Simulation summary

[DFT-r2SCAN] Ta, (110)-oriented film, thickness ≈ 14 Å: computed band gap = 0.0 eV
[revPBE] Sn₂AgLi₂, (001)-oriented film, ~10 Å thick, indexed on the ordered crystal's axes: computed band gap = 0.0 eV
[HSE06@PBE] In₆Te₂SeS₃ [Cm, #8]: computed band gap = 0.8 eV
[HSE06@PBE] ordered Sn₀.₅Ge₀.₅Sb₂Te₄ [P2/m, #10] (remark: doubtful: the step to a band edge, which was taken from another method's bands, may not hold here): computed band gap = 0.4 eV
[DFT-PBE] ReTiSi (101̄0) [P6̄2m, #189], film 7.8 angstroms in thickness: computed band gap = 0.0 eV
[DFT-HSE06] GeSb₂SeTe₃ [R3m, #160], freestanding sheet, layer count 1: computed band gap = 0.4 eV
[rSCAN] tetragonal TiCaO₃ [I4/mcm, #140]: computed band gap = 2.9 eV; vs observed: TiCaO3 (perovskite): band gap = 3.5 eV (approximate value)
[HSEsol] SnCs₂Cl₆ (111) [Fm3̄m, #225], film 11.5 angstroms in thickness: computed band gap = 4.1 eV; vs observed: bulk SnCs2Cl6 (vacancy-ordered double perovskite, Fm-3m): band gap = 3.9 eV
[HSE03] GeSe, freestanding sheet: computed band gap = 1.4 eV
[HSE06@PBE] TlAgTe [Pnma, #62]: computed band gap = 1.1 eV
[DFT-PBE] PtZrGe₂ [Pmma, #51]: computed band gap = 0.0 eV
[DFT (LDA)] Ta₃Te₂S₄, freestanding sheet: computed band gap = 0.0 eV
[DFT-r2SCAN] HfZrSiGe [Pmn21]: computed band gap = 0.0 eV
[DFT-PBE] AlSb, (100)-oriented film, around 14 angstroms thick, outermost antimony swapped out for arsenic: computed band gap = 0.0 eV
[DFT-PBEsol] CoTi [Pm-3m]: computed band gap = 0.0 eV; vs observed: band gap = 0 eV (a metal, no gap)
[HSE06@PBE] 2H-WSSe, freestanding sheet, layer count 1: computed band gap = 2.4 eV; vs observed: WSSe (P3m1): optical gap = 1.89 eV (film, 1 layer, 4 K, reflectance contrast and photoluminescence)